Simulation summary

| Crystal | Symmetry | Method | Remark | Result | experiment |
|---|---|---|---|---|---|
| defect chalcopyrite Ga2HgSe4 | - | HSE06+D3 | - | calculated least direct gap 1.97 eV | smallest direct gap 1.95 eV (thiogallate, 300 K, optical) |
| wolframite-type MgO4W | - | r²SCAN0 | - | bulk modulus 158 GPa | bulk modulus 144 GPa (single crystal, high-pressure single-crystal diffraction of Macavei and Schulz) |
| Al4W | No. 8 | GGA-PBEsol | - | energy of formation -0.14 eV per atom | - |
| α-Al2O3 | - | PBE+D3 | - | static permittivity 10.5 | static permittivity 9 (corundum, 298 K, at 60 Hz) |
| α-GeS | - | PET-OMat (a learned potential that was trained on PBE), at its own relaxed structure and not DFT's | - | volume 22.3 Å³ per atom | volume 20.48 Å³/atom (diffraction) |
| rock salt SYb | No. 225 | rev-vdW-DF2 | the same as its TO mode, since it is a metal in this method | LO phonon at Γ 230 cm⁻¹ | zone-centre LO phonon 272 cm⁻¹ (IR) |
| Bi2Br9Cs3 perovskite | - | PBE0 | - | calculated least direct gap 3.98 eV | optical gap 2.84 eV (spectroscopic ellipsometry) |
| rock salt EuS | No. 225 | HSE06+D3 | - | elastic constant C33 148 GPa; elastic constant C44 28.0 GPa; elastic constant C66 28.0 GPa | C44 27.3 GPa (NaCl type, single crystal) |